Ge2 O6 Ta1 in R-3 | r²SCAN | net moment 0.00 μB per atom
O20 Tc3 Ti7 in I41md | r²SCAN+U | net moment 0.10 μB per atom
As2 Ga1 Mn1 O8 in C2/c | HSE06 | calculated band gap 4.50 eV
Mg2 Se4 W1 in P21/m | r²SCAN+rVV10 | density 6.32 g/cm³ | energy above competing phases 96 meV/atom | cohesive energy 4.27 eV/atom | states at Fermi level 0.03 per eV per atom
Ba1 N1 S4 V3 in Pm | r²SCAN | volume 19.5 Å³ per atom
Bi2 Ca1 O8 Sn1 in P2 | r²SCAN | density 7.33 g/cm³ | cohesive energy 4.26 eV/atom
Al1 Ni1 Zn2 in Amm2, NM calculation | r²SCAN | calculated band gap 0.00 eV
Ba2 Sb6 Si1 in P21/m | r²SCAN | net moment 0.00 μB per atom
Co1 Fe7 Rh6 in P4/mmm, (111)-oriented surface | r²SCAN | surface energy 2.26 J/m²
Cr2Se2IBr in Pmm2 | r²SCAN+rVV10 | density 5.09 g/cm³ | energy above competing phases 11 meV/atom | cohesive energy 3.48 eV/atom
Cu2 Ru1 Te3 in Pca21 | r²SCAN+rVV10 | density 8.38 g/cm³ | energy above competing phases 85 meV/atom | cohesive energy 3.90 eV/atom | states at Fermi level 0.03 per eV per atom
In1 N3 Nd1 V1 in Pca21 | r²SCAN | energy of formation -1.05 eV per atom
Ba1 La2 O4 in Fd-3m | r²SCAN | volume 20.6 Å³ per atom
CuInSn2SiN4 in P21/c | r²SCAN+rVV10 | volume 15.1 Å³ per atom
Co1 Ir2 in P63mc | r²SCAN | net moment 0.00 μB per atom
diiron arsenide (Fe2As) in Pmmn | r²SCAN+rVV10 | net moment 1.86 μB per atom
Ga1 Hf1 N1 in Pma2 | r²SCAN | volume 14.1 Å³ per atom
Ba1 Cd4 O8 Pb2 Sr1 in I4/mmm, (110)-oriented surface | r²SCAN (remark: perhaps lowered by a distortion) | surface energy 0.12 J/m²
TiS2 in Pnma | r²SCAN | density 2.98 g/cm³ | cohesive energy 4.96 eV/atom [measured: TiS2 (CdI2 type, P-3m1): cohesive energy 326.2 kcal/mol; TiS2 (hexagonal, P-3m1): density 3.22 g/cm³]
LiAgSn2F10·2H2O in P1 | HSE06 | calculated band gap 4.30 eV
In3 N1 in Cmc21 | r²SCAN | net moment 0.00 μB per atom
CdSeO4 in Cmcm | r²SCAN+rVV10 | density 5.07 g/cm³ | energy above competing phases -31 meV/atom | cohesive energy 3.60 eV/atom
dicopper antimonide (Cu2Sb) in Fm-3m, NM calculation | r²SCAN+rVV10 | volume 17.9 Å³ per atom [measured: Cu2Sb (P4/nmm): volume 16.28 Å³/atom (diffraction)]
Co1 Fe3 Hf1 In3 O12 in P63mc | r²SCAN+U | shear modulus 69 GPa | Young's modulus 185 GPa
aluminum fluoride (AlF3) in Pnma | DD-r²SCANH | excess of the least direct gap over the band gap by DD-r2SCANH 0.01 eV
Sb1 Ti2 in I4/mmm | r²SCAN | energy of formation -0.55 eV per atom
La2 O7 W1 in P21/c | r²SCAN+rVV10 | volume 13.1 Å³ per atom
Ag12 Au17 in I-43m, (211)-oriented surface | r²SCAN | surface energy 0.92 J/m²
sulfur (S) in P3121 | r²SCAN+rVV10 | net moment 0.00 μB per atom
Mn8 Ti5 in Cm, (112)-oriented surface | r²SCAN | surface energy 2.13 J/m²
CuZn3O4 in Pc | r²SCAN+U+rVV10 (remark: the magnetic order is undecided) | net moment 0.00 μB per atom
La2 Ni1 S5 Zn1 in Pbcm | r²SCAN+rVV10 | energy of formation -1.66 eV per atom